crystal, symmetry, method, remark, result, observed
4H-SnS2, P63mc, DFT (LDA), -, calculated largest Eg near the Fermi energy 1.239 eV; calculated energy separation between the highest filled and lowest empty states 1.239 eV, "band gap = 2.22 eV (4-layer polytype, optical absorption)"
MnPt2Cu6, "C2/m, #12", DFT (LDA), not the ground state, net spin moment 0.42 μB/atom, -